DFT (r2SCAN) predicts that ordered TiGe0.75Si0.25 (P21/m, #11) has a volume of 15.6 Å³/atom.
DFT (r2SCAN) gives Nd5Ru19P12 (P-62m) a volume of 15.2 Å³/atom.
DFT (r2SCAN) gives Ca7Ge3N2 (I4/mmm, #139) a largest atomic moment of 0.55 μB, a magnetisation of 0.00 T, a size of the spin polarisation at Fermi level of 0.00 % and a lead of parallel spins over the best other order of -55 meV per magnetic atom.
DFT (r2SCAN) gives Ti5Ge3 (P63/mcm, #193) a volume of 16.0 Å³/atom. As measured, it has a volume of 16.06 Å³/atom (diffraction).
DFT (r2SCAN) gives Li2Fe(CO3)2 (P21/c, #14) a volume of 12.8 Å³/atom.
hybrid DFT (HSE06) predicts that AgInTe2 (I-42d, #122) has a calculated least direct gap of 0.99 eV. In the lab, it shows a smallest direct gap of 1.12 eV (300 K, absorption).
AFQMC on cohesion (with the RPA's size correction) gives Zr2N2S (P63/mmc, #194) a cohesive energy by AFQMC of 6.956 eV per atom and a share of the cohesive energy that comes from correlation of 38 %.
DFT-PBEsol predicts that VCrC (P21212, #18) has a net moment of 0.00 μB/atom.
DFT (r2SCAN) gives L11 PtCu (R-3m, #166) a calculated band gap of 0.00 eV.
DFT (r2SCAN) predicts that the (11-28) surface of Sr3SbBO3 (P63/mmc) has an ionization energy of 3.24 eV.
hybrid DFT (HSE06) predicts that ilmenite CdTiO3 (R-3, #148) has a calculated least direct gap of 4.76 eV. Measurements on CdTiO3 (R-3) find a band gap of 3.98 eV (film, 125.07 nm, UV-Vis transmission).
DFT (r2SCAN) gives LiLa(CN2)2 (P21/m, #11) a shear modulus of 28 GPa and a Young's modulus of 75 GPa.
DFT (r2SCAN) predicts that rutile-type SiO2(110) surface has a surface energy of 1.43 J/m2. Experiment gives SiO2 (amorphous) a mean surface energy of 0.26 J/m² (296 K, total surface energy, anhydrous, heat of solution).
DFT (r2SCAN) predicts that Mg3Rh3Ge (R-3m, #166) has a net moment of 0.00 μB/atom.
AFQMC on cohesion (against r²SCAN+rVV10) predicts that CuPt-ordered Ga0.5Al0.5As has a correction by AFQMC to the cohesive energy of -0.10 eV per atom.
a test of r²SCAN's magnetic order (no splitting calculated) predicts that Gd3BiO3 (C2/m, #12) (remark: not an altermagnet) has a mean altermagnetic splitting in HSE06 of 0.000 eV.
DFT (r2SCAN) gives cubic perovskite SrNbO3 a density of 5.76 g/cm³, an energy above competing phases of 4 meV/atom, a cohesive energy of 6.44 eV/atom and a states at Fermi level of 0.24 per eV per atom.
DFT (r2SCAN) predicts that ordered Zr0.75Ti0.25N (R-3m, #166) has a calculated band gap of 0.00 eV.
r²SCAN+rVV10 predicts that SnSiTe3 (P-31m, #162) has an energy given off on taking up O2 of 8.79 eV per molecule and a mass that the first step takes up as O2 of 6.0 %.
DFT (r2SCAN) predicts that the (0001) surface of hexagonal Mn3Ge (P63/mmc) has a surface energy of 1.26 J/m2.
r²SCAN+rVV10 predicts that Ca6HfSe8 (Fm-3m) has a calculated band gap of 2.22 eV.
DFT (LDA) predicts that V5P2N (Pbam) has a density of 6.25 g/cm³, an energy above competing phases of 4 meV/atom and a states at Fermi level of 0.48 per eV per atom.
hybrid DFT (HSE06) predicts that CsAsCl4 (P21) has a calculated band gap of 3.84 eV.
r²SCAN+U+rVV10 predicts that Fe21O23 (P1, #1) has a shear modulus of 66 GPa and a Young's modulus of 176 GPa.